Computed values

## CuIr [Pm-3m, cubic]
PBEsol+DMFT results
calculated band gap Eg: 0.00 eV

## orthorhombic zinc germanium nitride, uniaxial strain ∥ [001]: +2%, transverse dimensions constant
GGA-PBEsol results
calculated band gap Eg: 1.64 eV
measured: unstrained ZnGeN2 (orthorhombic, Pna21): band gap 3.3 eV

## B2Ga2P3Sb [R3m, rhombohedral], (0001)-plane biaxial strain: +4.5%, cell clamped out of plane
vdW-DF-cx results
calculated band gap Eg: 0.22 eV

## PtRu7 [Fmm2, orthorhombic]
r²SCAN results
calculated band gap Eg: 0.00 eV

## Cu3Ni2 [Immm, orthorhombic], under biaxial strain of +1% in the (100) plane
HSE results
calculated band gap Eg: 0.00 eV

## Cu2SnTe3 [Imm2, orthorhombic], external pressure of 3 GPa
HSE results
remark: doubtful
calculated band gap Eg: 0.30 eV

## AuNi3Sn2 [P6/mmm, hexagonal]
HSE results
calculated band gap Eg: 0.00 eV

## chalcopyrite AgGaS2 [I-42d], +1.2% biaxial strain in the (100) plane
HSE results
calculated band gap Eg: 2.24 eV
measured: unstrained AgGaS2 (I-42d): band gap 2.75 eV (298 K)

## In2SbAs [P-4m2], +0.5% uniaxial strain along [110]
r²SCAN results
calculated band gap Eg: 0.00 eV
measured: InAs0.50Sb0.50 (alloy, zinc blende, F-43m): band gap 0.11 eV (film, 5 K, magneto-infrared transmission)

## γ-trititanium pentoxide
AM05 results
calculated band gap Eg: 0.00 eV
measured: Ti3O5 (C2/m): band gap 0.14 eV

## C7H5NO5 [P-1, triclinic], under biaxial strain of -0.8% in the (100) plane
HSE06+D3 results
calculated band gap Eg: 3.62 eV

## CoGaS8W4 [F-43m, cubic], keeping the Cr4CoGaS8 lattice
PBEsol+DMFT results
calculated band gap Eg: 0.00 eV